formula  space group  experiment  method  non-SOC r2SCAN band gap [eV]
AuGaI3Br  P1, #1  -  DFT-r2SCAN  2.31
BaYMgNbO6  P1, #1  -  DFT-r2SCAN  3.95
Pb2TiGeO6  P4mm, #99  -  DFT-r2SCAN  2.28
Rb3Ca2Br7  I4/mmm  -  DFT-r2SCAN  4.87
Rb3PS4  Pnma, #62  -  DFT-r2SCAN  3.41
Cs3Sr2F7  I4/mmm, #139  -  DFT-r2SCAN  6.68
ZrSb(PO4)3  R3c, #161  -  DFT-r2SCAN  3.27
ordered AlSb0.5As0.5  I-42d, #122  -  DFT-r2SCAN  1.56
defect chalcopyrite CdAl2Te4  I-4  -  DFT-r2SCAN  2.25
La2MoO6  I-42m, #121  band gap = 3.65 eV (powder, absorption edge from reflection spectrum)  DFT-r2SCAN  3.97
C5H9NO5Rh  P-1  -  DFT-r2SCAN  2.32
C9H12N6OS  P-1, #2  -  DFT-r2SCAN  3.46